Computed values

cubic antiperovskite NSbSr3 | PBE0-1/3 | calculated band gap 2.02 eV; vs expt.: band gap = 1.15 eV (powder, diffuse reflectance)
NbV3 [No. 123] | HISS+SOC | calculated band gap 0.00 eV
La3MnSb [No. 99] | HSE | calculated band gap 0.00 eV
Rh5Zn [No. 123], (001) biaxial strain, ε∥ = +2.4%, ε⊥ = 0 | GGA-PBEsol | calculated band gap 0.00 eV
Ba2H2Se [No. 139] | SCAN0 | calculated band gap 3.88 eV
Rb2NaGaI4 [P2/m], at 2 GPa | B3LYP | calculated band gap 4.18 eV
B6Nb2Zn [No. 191] | r²SCAN+rVV10 | calculated band gap 0.00 eV
Cu2PbSSeTe [No. 4] | HSE | calculated band gap 0.00 eV
Ag3As2Na3 [No. 166] | GW (G0W0 from r²SCAN) | calculated band gap 0.64 eV
ordered Pd2Ge0.5Si0.5 [No. 123] | MS0 | calculated band gap 0.00 eV
BGa5InN7 [No. 160] | HSE | calculated band gap 1.86 eV
Al4Pt2Ru [No. 166], ε_[0001] = +1%, uniaxial | DFT-LDA | calculated band gap 0.00 eV
Ca2SSe2Sn [No. 44], ε_biax = +0.75% in the (001) plane | GGA-PBEsol | calculated band gap 1.24 eV
ordered Na0.5Li1.5Se [No. 115] | HSE | calculated band gap 3.92 eV
BrK [No. 136] | HSE | calculated band gap 5.38 eV; vs expt.: BrK (Fm-3m): band gap = 7.6 eV
CdHgS4Zn2 [No. 121] | DD-r²SCANH | calculated band gap 2.38 eV
RhPt2Al2 [C2/m] | PBEsol+DMFT | calculated band gap 0.00 eV
LiYS2 [I41/amd] | r²SCAN+D3(BJ) | calculated band gap 2.36 eV
O3PbTi [No. 11], ε_biax = -3% in the (100) plane | DD-PBE0+SOC | calculated band gap 4.13 eV
Na3SSe3Ta [No. 8] | HSE | calculated band gap 3.15 eV
Al2AsGa2N3 [No. 25] | HISS | calculated band gap 0.00 eV
Cu2HgS4Si [No. 31] | vdW-DF3-opt2 | calculated band gap 0.42 eV
epsilon-MoO3, ε_biax = +1.5% in the (001) plane | HISS | calculated band gap 4.16 eV; vs expt.: unstrained MoO3 (orthorhombic layered, Pnma): band gap = 3.0 eV
Pb2SSeTe2 [No. 5] | rev-vdW-DF2 | calculated band gap 0.00 eV
Cl4InMoO [No. 5] | HSE | calculated band gap 1.25 eV
BaRh2Zn3 [No. 191] | optB88-vdW | calculated band gap 0.00 eV
IrNbPtRh [No. 47] | HSE | calculated band gap 0.00 eV
Au2Cu [No. 140] | SCAN | calculated band gap 0.00 eV
Heusler TiPd2Sn [Fm-3m] | PBEsol+DMFT | calculated band gap 0.00 eV
SrNiSiGe2 [Fmm2] | TM | calculated band gap 0.00 eV
PTeTi [No. 71], lattice fixed to that of TiPSe | GGA-PBEsol | calculated band gap 0.00 eV
Ru3W [No. 25] | HSE | calculated band gap 0.00 eV